Bi2 Hf1 Ru2 Zr1 (No. 115), on the lattice of HfZrRu2Sb2 by r²SCAN+SOC -> density of states within about 0.2 eV of the Fermi level 1.124 states/eV per atom
Nb1 Ru1 Si1 (No. 187), +1% biaxial strain in the (10-10) plane by DFT-r2SCAN -> density of states within about 0.2 eV of the Fermi level 0.508 states/eV per atom, mean Fermi velocity 5.492 10⁵ m/s, energy relative to the unstrained cell 3.486 meV/atom, mean in-plane stress, positive in tension 3.653 GPa
tetragonal PbTiO3 (P4mm), +1.5% biaxial strain in the (110) plane by MACE-MPA-0 (machine-learned potential) (remark: doubtful: it relaxed to a cell whose proportions differ from the given one's by over 8%) -> volume 14.8 Å³ per atom [observed: unstrained PbTiO3 (P4mm): volume = 12.67 Å³/atom (158 K, diffraction)]
carbon (C) (No. 227), +1.5% biaxial strain in the (110) plane by DFT-r2SCAN -> density 3.438 g/cm³, mean distance to the nearest neighbour 1.548 Å, shortest distance from C to its first shell of neighbours 1.548 Å, longest distance from C to its first shell of neighbours 1.565 Å, strain normal to the (110) plane -0.169 % [observed: unstrained C (diamond, Fd-3m): density = 3.5 g/cm³ (CVD)]
Mo1 Nb3 W4 (No. 8) by DFT-PBEsol -> longitudinal speed of sound in a polycrystal 5.373 km/s, transverse speed of sound in a polycrystal 2.785 km/s, elastic Debye temperature 366.8 K
Ba1 Ca5 O18 Sr2 Ta4 (No. 174) by MACE-MPA-0 (machine-learned potential) -> volume 15.5 Å³ per atom
Ca1 Cl2 Cs2 I2 (No. 139), +3% uniaxial strain along [100] by DFT-PBEsol -> energy relative to the unstrained cell 3.407 meV/atom, uniaxial stress, positive in tension 0.890 GPa
Cr1 F6 Fe1 (No. 148) by PBEsol+DMFT (remark: not the ground state) -> largest lasting moment of a d shell in the paramagnet 4.822 μB, largest instantaneous moment of a d shell 4.839 μB
Mg3Cd5C4 (P-43m) by DFT (LDA) -> highest zone-centre vibration of the computed cell 482.4 cm⁻¹
As2 Cd2 Cs1 Rb1 (No. 164) by DFT-r2SCAN -> volume 33.8 Å³ per atom
CaFe2O4-type strontium indium oxide, -1.6% biaxial strain in the (001) plane by r²SCAN+D3(BJ) -> mean electronic relative permittivity 4.152, long-wavelength refractive index (mean over directions) 2.038
BaLaS2F (P4/nmm), +1% biaxial strain in the (100) plane by optB86b-vdW -> computed band gap 0.60 eV